Simulation summary

At the LDA level, W₂PtAl₅ in P4/mmm, tetragonal (on the lattice of W2NiAl5) shows a density of states N(E) averaged over approximately E_F ± 0.2 eV of 0.482 states/eV per atom.
According to AM05, TiFe in Pm-3m, cubic (+3.6% biaxial strain in the (001) plane) has a mean Fermi speed of 3.813 10⁵ m/s, an E_strain of 44.29 meV/atom and a mean in-plane normal stress in the tension-positive convention of 15.17 GPa.
According to PET-MAD-S 1.6 (machine-learned potential), TiTa₂NbC₄ in R3m, rhombohedral (-2% biaxial strain in the (0001) plane) has an E_strain of 11.61 meV/atom and a mean in-plane normal stress in the tension-positive convention of -8.809 GPa.
At the MACE-MPA-0 (machine-learned potential) level, GeZr2O6 in C2 shows a mean atomic volume of 21.5 A^3/atom.
According to PBEsol, NbAs in P6₃/mmc, hexagonal has a density of states N(E) averaged over approximately E_F ± 0.2 eV of 0.493 states/eV per atom.
According to EAM (force field), Co₂AgAu in P-6m2, hexagonal has a mean atomic volume of 14.2 A^3/atom.
At the HSE06@PBE level, K2BiCPO7 in P21/m (+4.5% uniaxial strain along [100]) shows a computed lowest direct band-gap energy E_dir of 5.447 eV.
According to MACE-MPA-0 (machine-learned potential), alpha-Mn₃O₄ (-2.25% uniaxial strain along [001]) (remark: not the ground state) has an E_strain of 1.351 meV/atom and a uniaxial stress (tension positive) of -1.575 GPa.
At the PBE level, ZrAs in F-43m, cubic (remark: doubtful: it includes the strain energy of another functional's geometry) shows a relative total energy (P63/mmc phase taken as zero) of 717.4 meV/atom.
According to PET-OMat-S (machine-learned potential), ZrNb₂N₃ in Immm, orthorhombic (+2.4% biaxial strain in the (100) plane) has an E_strain of 18.52 meV/atom and a mean in-plane normal stress in the tension-positive convention of 10.49 GPa.
At the PBEsol level, NaLiNb2O6 in R3 (-2% uniaxial strain along [0001]) shows a computed energy band gap of 3.10 eV.
Experimentally, Si3N4 (P31c) has an optical gap of 5.6 eV (powder, diffuse reflectance edge). At the PBE level, α-Si3N4 in P31c shows a computed energy band gap of 4.63 eV.